| Compound | Space group | Case | Method | Remark | Result | measured |
|---|---|---|---|---|---|---|
| In5Ga3Se7S | P3m1 | (0001)-plane biaxial strain: +2.4% | evGW@r²SCAN | - | calculated E_g (direct) 1.219 eV | - |
| SrCaTi2O6 | I-42m | at the lattice parameters of SrCaHf2O6 | r²SCAN+rVV10 | - | calculated E_g (direct) 2.175 eV | - |
| Mg2GaAl3O8 | R3m | (10-10)-plane biaxial strain: -1.2% | DD-RSH-CAM | - | calculated E_g (direct) 7.701 eV | - |
| Sn3GeO8 | Immm | at the lattice parameters of V3GeO8 | HSE | - | calculated E_g (direct) 4.983 eV | - |
| Sn4Hg2S3Te3 | Pm | at 2 GPa | HSE | - | calculated E_g (direct) 1.013 eV | - |
| Wadsley–Roth Nb12WO33 | - | (100)-plane biaxial strain: -0.5% | RS-DDH | - | calculated E_g (direct) 3.912 eV | - |
| SnSb2Te4 | R-3m | +1.5% uniaxial strain along [1-100], other dimensions held | evGW0@r²SCAN | - | calculated E_g (direct) 0.421 eV | - |
| Ga2Te5 | Cmc21 | +1.6% strain along the [100] axis, no transverse cell relaxation | HSE06+D3 | - | calculated E_g (direct) 1.407 eV | Ga2Te5 (I4/m): smallest direct gap = 1.36 eV (film, optical absorption corrected for scattering) |
| Mg2CdZn2Se5 | I-4m2 | [100] axis strained uniaxially by +2.4% | HSE | - | calculated E_g (direct) 2.492 eV; strain energy 2.516 meV per atom; uniaxial stress σ (positive in tension) 1.367 GPa | - |
| NaYSSe | R3m | sheared by +4.5% between the [0001] and [1-100] axes | DD-r²SCANH | - | calculated E_g (direct) 4.332 eV; median photon energy hν for optical transitions 7.480 eV | - |
| Mg2CdZnS4 | Cm | at 3 GPa | GGA-PBEsol | - | calculated E_g (direct) 2.173 eV | - |
| Sn3Ge5Se8 | P1 | - | HSE | - | calculated E_g (direct) 1.470 eV | - |
| Ca2ScIn3O8 | Cm | - | HSE | - | calculated E_g (direct) 4.042 eV | - |
| SrZnGeSe4 | Ama2 | - | GLLB-SC | - | calculated E_g (direct) 2.803 eV | - |
| C2H6Hg | P21/c | sheared by +3.38% between the [001] and [010] axes | r²SCAN+D3(BJ)-ATM | - | calculated E_g (direct) 4.506 eV | - |
| hexagonal La2O3 | P-3m1 | +1.2% shear strain between [0001] and [1-100] | r²SCAN | - | calculated E_g (direct) 4.362 eV | La2O3 (C-form, Ia-3): optical gap = 5.6 eV (film, onset of strong absorption, UV absorption edge) |
| Mn6Te5S | R3 | [11-20] axis strained uniaxially by -0.8% | HSE | - | calculated E_g (direct) 1.647 eV; highest spin magnetic moment among all atomic sites 4.543 Bohr magnetons; strain energy 0.319 meV per atom; uniaxial stress σ (positive in tension) -0.538 GPa | - |
| SnPt3S8 | C2/m | on the lattice of SnPt3Se8 | HSE | - | calculated E_g (direct) 1.939 eV | - |
| PbO2 | I41/amd | (100) biaxial strain, ε_∥ = +3%, ε_⊥ = 0 | HSE | doubtful | calculated E_g (direct) 1.045 eV | - |
| CaTeO4 | I41/a | - | PBEsol+D3(BJ) | - | calculated E_g (direct) 2.058 eV | - |
| MgCdPbHgSe4 | I-4 | - | HSE | - | calculated E_g (direct) 2.307 eV | - |
| Sr6SbP5 | P31m | at the lattice parameters of Ca6SbP5 | HSE | - | calculated E_g (direct) 1.700 eV | - |
| InGeS3 | C2/m | under 1.5 GPa pressure | GW (G₀W₀@HSE06) | - | calculated E_g (direct) 2.394 eV | - |
| double perovskite Cs2CuBiCl6 | - | - | WC | - | calculated E_g (direct) 1.747 eV | - |